Calculated properties

At the PET-OMat-S+D3(BJ) (machine-learned potential) level, In substituting for Sn in SnSi2As4 [P-42m] (1 in 4) shows a substitution energy of 0.01 eV.

At the BEEF-vdW level, carbon at the nitrogen position (next to 2 Ga and 2 In) in monoclinic indium gallium aluminum nitride In₃Ga₂AlN₆ [P2] (1 in 12) (remark: doubtful: it includes the strain energy of another functional's geometry) shows a substitution energy of 2.93 eV.

According to r2SCAN, the (101) surface plane of tetragonal Y-Cu-Zn compound YCu₄Zn₂ [I4/mmm] (11.6 Å film) has a mean NN distance of 2.485 Å, a slab thickness between the outermost nuclei of 9.956 Å and a minimum distance between any two atoms of 2.368 Å.

At the BLYP level, lead at the aluminum position in monoclinic zirconium aluminum carbide Zr₆AlC₄ [P2₁/m] (1 in 4) shows a near-Fermi-level density of states (DOS, window half-width ≈ 0.4 eV) of 0.366 states/eV per atom.

According to PBEsol, NaCl-type ScSe has a cell volume per atom of 19.6 Å3/atom. In experiments on it, the volume is 20.09 Å³/atom (diffraction).

At the PET-MAD-S 1.6 (machine-learned potential) level, a neutral yttrium vacancy defect in trigonal Y-Ga-Al compound YGa₃Al₂ [P-3m1] (36-atom cell, from the pure elements) shows an E_f of 3.41 eV.

According to HSE06, monoclinic Pd-Au compound Pd₇Au₃ [C2/m] has a computed E_gap of 0.00 eV.

According to r2SCAN, a neutral Al vacancy (site 1 of 2) in AlGaN2 [P3m1] (32-atom cell) (remark: doubtful: two programs disagree under PBEsol) has a net magnetic moment of the simulation cell (spin only) of 3.001 μB.

According to HSE06, monoclinic titanium manganese oxide TiMnO₄ [P2₁/c] has a computed maximum bandgap in the neighbourhood of the Fermi energy of 2.183 eV, a computed HOMO-LUMO energy gap ΔEHL of 2.183 eV and a maximum local spin moment of 2.691 μB.

According to SevenNet-0+D3(BJ) (machine-learned potential), rhombohedral Zn₈Se₄TeS₃ [R3m] has an elastic stiffness c44 of 18.02 GPa, a maximum phonon frequency at Γ (simulation cell) of 265.2 1/cm, a formation energy referenced to the R3m phases of Zn₂SeTe and Zn₂SeS of 14.23 meV/atom, a Poisson's ratio (Hill) of 0.357, a polycrystalline longitudinal sound velocity of 4.321 km s⁻¹ and a vt (polycrystal) of 2.039 km s⁻¹.

At the r2SCAN+rVV10 level, the (101) surface of Ni2Cu [I41/amd] (10.3 Å film) shows a net magnetic moment μ of 0.42 μB/atom.

According to HSE06, the (100) surface plane of tetragonal Pd-Ni-Au compound PdNiAu₆ [I4/mmm] (4.0 Å film) (remark: doubtful) has a spin polarization P close to the Fermi level of 1.89 %.